First-principles data

GeBi₂Te₄ (space group R3m, No. 160), atomically thin sheet, 1 layer; r²SCAN+rVV10; computed E_g 0.64 eV [lab value: bulk GeBi2Te4 (R-3m): band gap 0.2 eV (0 K)]
ordered SnS₀.₅Se₁.₅ (space group Pc, No. 7); r²SCAN+D3(BJ); atomic volume 25.5 Å3/atom
Ga₂AlIn₃S₃Se₃, substitutional Bi impurity at the Se site (Bi_{Se}) in a sheet, 1 in 9; PBEsol; lattice constant a 6.510 Å; thickness t measured between outermost atomic centres 5.687 Å; doped-site bond distance d_avg, averaged over the 3 nearest neighbours 2.882 Å; change in the in-plane area per atom -0.610 %
NiTiGe₂(100) surface (space group Pmn2₁, No. 31), 7.7 Å film; r2SCAN; WF 4.42 eV
Ga₃As₂P(100) surface (space group I4̄m2, No. 119), 4.0 Å film; r2SCAN; ionization potential 5.48 eV
MgZn2O3 (space group P3m1), Cu substituting for Mg (site 2 of 2), 1 in 6; PBE; lattice constant a 3.294 Å; length of lattice vector c 15.68 Å; doped-site bond distance d_avg, averaged over the 4 nearest neighbours 2.007 Å; volumetric strain based on volume per atom -0.020 %
In3AsSb2 (space group I-4m2), (100) surface, 6.8 Å film; WC (remark: doubtful: it includes the strain energy of another functional's geometry); surface energy 0.46 J m⁻²
GaBP₂ (space group R3m, No. 160), substitutional Mg impurity at the Ga site (Mg_{Ga}), 1 in 7; PET-OMat-S (machine-learned potential); substitution energy E_sub 0.81 eV
Hf₃C₂N(110) surface (space group I4/mmm, No. 139), 9.1 Å film; r2SCAN (remark: doubtful: it includes the strain energy of another functional's geometry); surface energy 1.74 J m⁻²
Ge₅Si₇ (space group P3m1, No. 156), neutral Ge-site vacancy (V_{Ge}) (site 4 of 5), 36-atom cell; PBE (remark: doubtful); total spin moment m_s of the cell 0.230 μB; max. atomic spin moment m_s 0.044 μB
strontium orthoplumbate (space group Pbam, No. 55), neutral Pb-on-Sr antisite defect (Pb_{Sr}), 28-atom cell; PBEsol; mean outward NN displacement Δr around the defect 0.025 Å; maximum host-atom displacement 0.095 Å
FeAl (space group Pm-3m), (110) surface, 6.0 Å film; PBE; WF 4.54 eV
AlInAsSb (space group R3m, No. 160), neutral Sb-on-Al antisite defect (Sb_{Al}), 28-atom cell, from the pure elements; PBE (remark: doubtful: it includes the strain energy of another functional's geometry); defect formation enthalpy ΔH_f 0.87 eV
chromium(III) vanadate-III; PBEsol; atomic volume 11.4 Å3/atom [lab value: volume 11.38 Å³/atom (diffraction)]
ordered Ge₀.₁Si₀.₉ (space group Cm, No. 8), substitutional P impurity at the Si site (P_{Si}) (site 1 of 5), 1 in 27; SevenNet-0 (machine-learned potential); substitution energy E_sub -0.29 eV
α-germanium(II) selenide (space group Pnma, No. 62), atomically thin sheet, 3 layers; HSE06@PBE; conduction band minimum below the vacuum level 3.40 eV [lab value: GeSe (Pnma): electron affinity 4.27 eV (ionisation energy less the band gap)]
zinc silicon nitride (space group P3m1, No. 156); PET-MAD-S 1.6 (machine-learned potential); lowest Γ-point phonon frequency excluding acoustic modes (imaginary reported as negative) 180.6 cm⁻¹
tantalum monoarsenide(100) surface (space group I4₁md, No. 109), 8.6 Å film; PET-OMat-S+D3(BJ) (machine-learned potential); surface energy 2.94 J m⁻²
metallic silver(001) surface (space group Fm3̄m, No. 225), 12.2 Å film; PBEsol; average nearest-neighbor distance 2.846 Å; separation of the film's two opposite outermost atomic planes 10.04 Å; shortest interatomic distance d_min 2.837 Å
manganic chloride (space group P3₂12, No. 153), atomically thin sheet, 1 layer; r²SCAN+rVV10 (remark: not the ground state); computed E_g 0.71 eV
chalcopyrite AGS(110) surface (space group I4̄2d, No. 122), 12.0 Å film; rev-vdW-DF2; computed E_g 1.59 eV [lab value: bulk AgGaS2 (I-42d): band gap 2.56 eV]
Sn₂Ge₂H, atomically thin sheet, with Cl for the outermost H; rVV10; WF 6.23 eV
PdNiBi2 (space group P-3m1), (11-20) surface, 8.5 Å film; PBE; mean density of states in a window of roughly ±0.2 eV centred on E_F 0.629 states/eV per atom
Al₃Ga₃PSb₅ (space group P3m1, No. 156), neutral Ga-site vacancy (V_{Ga}) (site 2 of 3), 36-atom cell, from the pure elements; PET-OMat-S (machine-learned potential); defect formation enthalpy ΔH_f 1.99 eV